DFT (r2SCAN) predicts that a neutral Y-on-Zr antisite defect in rhombohedral Y₃Zr₃TaN₈ (R3̄m) (30-atom simulation cell) has a mean radial displacement of the defect's first coordination shell (positive outward) of 0.068 Å and a maximum displacement of a host atom from its unrelaxed position of 0.070 Å.

hybrid DFT (HSE06) gives substitutional I on the Te site in rhombohedral Y₂BiTe (R3̄m) (1/7 substitution) an electronic density of states near the Fermi level (within about 0.4 eV) of 0.390 states/eV per atom.

vdW-DF3-opt2 gives monoclinic Y₃Pt₂Ni (P2₁/m) an electronic density of states near the Fermi level (within about 0.4 eV) of 0.655 states/eV per atom.

DFT (PBEsol) predicts that substitutional Cu on the Pt site (site 2 of 3) in tetragonal Sr₂Pt₄Zn₃Al (P4̄m2) (dopant: Cu, 5%) has an electronic density of states near the Fermi level (within about 0.4 eV) of 0.354 states/eV per atom.

CAM-B3LYP predicts that Pb6S5Se (Pmmm) has a calculated maximum bandgap in the neighbourhood of the Fermi energy of 3.272 eV and a calculated energy gap between occupied and unoccupied states of 3.272 eV.

optB88-vdW predicts that A15 Nb₃Pt (Pm3̄n) has an electronic density of states near the Fermi level (within about 0.4 eV) of 1.121 states/eV per atom.

DFT (LDA) gives substitutional Sb on the Ge site (site 3 of 3) in orthorhombic La₂Pt₃AgGe₄ (C222) (1/12 substitution) an electronic density of states near the Fermi level (within about 0.4 eV) of 0.446 states/eV per atom.

DFT (r2SCAN) gives tetragonal LaPd₄Ge₂(001) (P4₂/mnm) (film thickness 9.8 Å) an electronic density of states near the Fermi level (within about 0.2 eV) of 0.685 states/eV per atom.

DFT (PBEsol) gives cubic TiVMoCo(110) (F4̄3m) (film thickness 10.5 Å) a surface energy σ of 2.8 J/m^2.

optB86b-vdW gives a neutral vacant Ga site (next to 2 Fe and 9 Ga) in orthorhombic MnFeGa₁₂ (Amm2) (28-atom simulation cell) an electronic density of states near the Fermi level (within about 0.4 eV) of 0.393 states/eV per atom.

DFT (r2SCAN) gives neutral interstitial H in hexagonal Zr₄C₃P (P6₃/mmc) (48-atom cell, chemical potentials of the pure elements) an E_form of 0.8 eV.

DFT (LDA) gives a slab model of the (101̄0) surface of Ti₆CuTe₂ (~12 Å thick, indexed on the ordered crystal's axes) (remark: doubtful: the cells may be in different spin or electronic states, so their differences needn't come from the stated change) an electronic density of states near the Fermi level (within about 0.2 eV) of 1.431 states/eV per atom.

DFT (PBEsol) gives N substituting for C in TiV2C2 (Immm) (12.5% N) an electronic density of states near the Fermi level (within about 0.4 eV) of 0.425 states/eV per atom.

MACE-MPA-0 (machine-learned potential) gives a neutral vacant Si site (site 2 of 3) in tetragonal ordered Sn₀.₁Si₀.₉ (I4̄) (Sn-rich case, periodic cell with 30 atoms) an E_form of 2.2 eV.

hybrid DFT (HSE06) predicts that neutral interstitial N in tetragonal MgZr₂In (I4/mmm) (32-atom simulation cell) has an electronic density of states near the Fermi level (within about 0.4 eV) of 0.650 states/eV per atom.

MACE-MPA-0 (machine-learned potential) predicts that tetragonal Fe₃Co₂(001) (I4/mmm) (film thickness 21.1 Å) has a surface energy σ of 2.6 J/m^2.

r2SCAN+D3(BJ) gives tetragonal TiRuPtAl (P4mm) a ΔHf of -1.0 eV/atom.

r2SCAN+rVV10 predicts that the (110) surface of MgTaIr2 (P4/mmm) (8.5 Å film) has a calculated Eg of 0.0 eV.

DFT (PBEsol) predicts that a neutral vacant Ta site in tetragonal TaPt₆Ga (P4/mmm) (32-atom cell, chemical potentials of the pure elements) has an E_form of 3.2 eV.

EAM (force field) predicts that Pt2PdNi4 (R3m) has a wavenumber of the lowest-lying optical phonon at the Brillouin zone centre (negative if imaginary) of 41.29 cm-1.

DFT (PBEsol) gives tetragonal ZrRu₂Si₂(100) (I4/mmm) (film thickness 6.1 Å) an electronic density of states near the Fermi level (within about 0.2 eV) of 0.647 states/eV per atom.

PBEsol+DMFT gives orthorhombic Hf₄TiC₂N₃(001) (Immm) (film thickness 7.9 Å) a calculated Eg of 0.0 eV.

DFT (LDA) predicts that substitutional Ga on the Cu site in cubic Pt₇Cu (Fm3̄m) (1/4 substitution) (remark: doubtful: it includes the strain energy of another functional's geometry) has a substitutional energy of -1.4 eV.

vdW-DF-cx gives an isolated sheet of monoclinic ordered PtS₀.₇₅Se₁.₂₅ (Pm) (thickness 1 layer) (remark: doubtful) a valence band maximum below the vacuum level of 5.9 eV.

hybrid DFT (HSE06) gives orthorhombic AgAl₃ (Pmmn) a calculated Eg of 0.0 eV.

HISS predicts that the (010) face of monoclinic KMnCl₃ (potassium manganese chloride) (P2₁/m) (film thickness 7.8 Å) (remark: not the ground state) has an electron affinity (EA) of 1.8 eV.

PET-OMAD-S (machine-learned potential) predicts that substitutional Pd on the Au site in hexagonal Hf₃Ir₂Au₃ (P6̄2m) (1/9 substitution) has a substitutional energy of -0.2 eV.

hybrid DFT (HSE06) predicts that AgPbAsS3 (P21/c) has a mean atomic volume of 24 Å^3/atom. As measured, AgPbAsS3 (P21/c) has a volume of 22.90 Å³/atom (diffraction).

hybrid DFT (HSE06) gives SnSiO4 (Cmmm) a calculated maximum bandgap in the neighbourhood of the Fermi energy of 4.254 eV and a calculated energy gap between occupied and unoccupied states of 4.254 eV.

hybrid DFT (HSE06) gives a neutral S-on-Te antisite (site 1 of 2) in Zn4SSeTe2 (R3m) (32-atom cell) a calculated maximum bandgap in the neighbourhood of the Fermi energy of 1.353 eV and a calculated energy gap between occupied and unoccupied states of 1.353 eV.

MACE-MPA-0+D3(BJ) (machine-learned potential) predicts that In5GaSe3S3 (P3m1) has a stiffness matrix element C44 of 10.72 GPa and a Poisson's ratio (Hill) of 0.248.

PET-OMAD-S (machine-learned potential) gives monoclinic Pd₈Ag₅Au (C2/m) a bulk elastic modulus of 154 GPa.